First-principles data

| formula | space group | system | theory | remark | result | measured |
|---|---|---|---|---|---|---|
| Hf6ZrTiRh4 | No. 107 | - | DFT (PBEsol) | - | density of states within about 0.4 eV of the Fermi level 0.781 states/eV per atom; shear modulus (Hill average) 65.17 GPa; Young's modulus (Hill average) 172.1 GPa; highest zone-centre vibration of the computed cell 235.6 cm⁻¹; energy of mixing from Hf3ZrRh2 and Hf3TiRh2 in the P4mm structure 6.477 meV/atom; Poisson's ratio (Hill average) 0.320 | - |
| Ca4BiSe2I | No. 139 | - | DFT (PBEsol) | - | volume 29 Å³ per atom | - |
| Al2SnO5 | No. 63 | - | B3LYP | - | theoretical band gap 5.4 eV | - |
| ZnIn2Cl4 | No. 12 | - | r2SCAN+rVV10 | - | volume 25 Å³ per atom | - |
| HgZnSe2 | No. 26 | - | hybrid DFT (HSE06) | - | formation energy -0.6 eV per atom | - |
| Hf2ZrN | No. 65 | +2.4% [010] uniaxial strain | r2SCAN+rVV10 | - | volume 18 Å³ per atom | - |
| hcp Ag | P63/mmc | - | DFT (PBEsol) | - | resistivity times mean free path, ρλ (along c) 8.666 10⁻¹⁶ Ω m² | - |
| Ba2ZrGeO6 | No. 123 | - | MACE-MPA-0 (machine-learned potential) | - | volume 14 Å³ per atom | - |
| AgMnO2 | No. 12 | (100) plane strained biaxially by -2% | PET-OMat-S (machine-learned potential) | not the ground state | volume 13 Å³ per atom | - |
| HfPtSi | F-43m | at 2.5 GPa | DFT (PBEsol) | - | lowest optical phonon at the zone centre (negative if imaginary) 189.5 cm⁻¹; mean lattice thermal conductivity at 300 K 31.30 W/(m K); mean lattice thermal conductivity at 300 K with a single isotope of each element 32.28 W/(m K) | - |
| ferroelectric LiNbO3 | - | (0001) plane strained biaxially by +1% | DFT (PBEsol) | without LO-TO splitting | highest zone-center phonon frequency 872 cm⁻¹ | unstrained LiNbO3 (R-3): highest zone-centre phonon = 738 cm⁻¹ (powder, Raman scattering) |
| Ga2AlIn2N5 | No. 160 | - | HISS | - | mean electron effective mass 0.23 electron masses | - |
| Ag2Cu3In | No. 189 | - | AM05 | - | theoretical band gap 0.0 eV | - |
| BaSrZnTeO6 | No. 8 | - | SevenNet-0 (machine-learned potential) | - | highest zone-centre vibration of the computed cell 662.5 cm⁻¹ | - |
| SnGeMo2O8 | No. 44 | - | hybrid DFT (HSE06) | not the ground state | volume 11 Å³ per atom | - |
| SrMgSi4 | No. 191 | - | PBEsol+D3 | - | volume 19 Å³ per atom | - |
| SrNiCu2 | No. 160 | - | rev-vdW-DF2+SOC | - | theoretical band gap 0.0 eV | - |
| HfZr3Nb2N6 | No. 187 | - | SCAN+rVV10 | - | theoretical band gap 0.0 eV | - |
| B2 VRu | Pm-3m | +3% biaxial strain in the (110) plane, other dimensions held | SevenNet-l3i5 (machine-learned potential) | - | energy relative to the unstrained cell 36.86 meV/atom; mean in-plane stress, positive in tension 13.25 GPa | - |
| full-Heusler VRu2Si | - | external pressure of 2.5 GPa | hybrid DFT (HSE06) | not the ground state | density of states within about 0.2 eV of the Fermi level 0.418 states/eV per atom; spin polarisation near the Fermi level 99.50 %; largest spin moment on one atom 1.131 μB | - |
| geikielite (MgTiO3) | No. 148 | -1.5% [0001] uniaxial strain | DFT (r2SCAN) | - | theoretical band gap 4.0 eV | unstrained MgTiO3 (geikielite, R-3): band gap = 3.7 eV |
| InGa3P2Sb2 | No. 156 | - | PET-OMat-S (machine-learned potential) | - | elastic constant C44 26.32 GPa; Poisson's ratio (Hill average) 0.257; Vickers hardness (empirical estimate) 4.580 GPa; longitudinal speed of sound in a polycrystal 4.357 km/s; transverse speed of sound in a polycrystal 2.493 km/s; elastic Debye temperature 275.7 K | - |
| ScBi2SbS6 | No. 1 | - | r2SCAN+SOC | doubtful: it includes the strain energy of another functional's geometry | formation energy -0.7 eV per atom | - |
| Sc4P3Se | No. 221 | - | DFT-LDA | - | bulk modulus 110 GPa | - |